Calculated properties

With DFT (PBE), we obtain for tetragonal RuFe2Pt (space group P4/mmm) a density of states within about 0.4 eV of the Fermi energy of 0.975 states/eV per atom and a maximum local spin moment of 2.599 μB.

Calculations on monoclinic PtNi3SiGe3 (space group Pm) (-1.6% (001) biaxial strain) with PET-OMat-S (machine-learned potential) yield an elastic strain energy of 4.445 meV per atom and a ⟨σ∥⟩ (tension positive) of -3.205 GPa.

With GW (G0W0 from LDA), we obtain for alpha-cesium chloride a calculated bandgap energy of 7.5 eV. Experiment gives it a band gap of 8.3 eV.

With DFT (PBE), we obtain for cubic MgIn3 (space group Pm-3m) a stiffness matrix element C44 of 8.27 GPa, a ν_VRH of 0.415, a vL (polycrystal) of 2.743 km/s, a polycrystalline transverse sound velocity of 1.043 km/s and a θD from the mean sound velocity of 118.9 K.